First-principles data

## TiPtSi2 in Pmmm, -1.2% uniaxial strain along [010]
DFT-PBEsol results
density of states N(E) averaged over approximately E_F ± 0.4 eV: 0.557 states/eV per atom
strain energy per atom: 0.325 meV per atom
uniaxial stress σ (positive in tension): -0.252 GPa

## ordered Sr0.5Ca0.5RuO3 in I-42m
DFT (LDA) results
net magnetization: 0.29 μB/atom

## potassium gallium sulfide (K3GaS3) in P2_1/c
DFT-HSE06 results
computed direct gap E_g,dir: 3.837 eV

## SiPCl in P1, +1.6% strain along [001], no Poisson relaxation
PBE+D3(BJ) results
remark: doubtful: it relaxed to a cell whose proportions differ from the given one's by over 8%
harmonic average of the effective mass of holes over crystal directions: 0.361 mₑ
strain energy per atom: 1.833 meV per atom
uniaxial stress σ (positive in tension): 1.497 GPa

## PdSi2 in I4/mcm
DFT-PBEsol results
lowest optical phonon frequency at Γ (imaginary shown as negative): 77.76 1/cm

## Ti2Ta2NbNi5 in P4/mmm
SevenNet-0 (machine-learned potential) results
formation energy: -0.22 eV atom⁻¹

## In-Pb compound InPb in C2/m
DFT-PBEsol results
density of states N(E) averaged over approximately E_F ± 0.2 eV: 0.457 states/eV per atom
mean magnitude of the group velocity on the Fermi surface: 10.72 10⁵ m/s

## 4H-SiC in P6_3mc, -2% uniaxial strain parallel to [11-20]
MACE-MPA-0 (machine-learned potential) results
V/N: 10.4 Å³ per atom
expt.: unstrained SiC (R3m): volume = 10.33 Å³/atom (diffraction)